DFT results

We ran rVV10 on CuSeO3 (space group P-1, No. 2) (under an applied pressure of 8 GPa) (remark: not the ground state) and found that its total magnetic moment per atom is 0.20 μ_B/atom. In the lab, CuSeO3 (Pnma) at ambient pressure shows a saturation moment per atom of 0.14 μB (powder, magnetometry).
We ran HISS on ordered Cd0.75Zn0.25Se (space group I-42m, No. 121) and found that its calculated direct gap E_g,dir is 2.069 eV.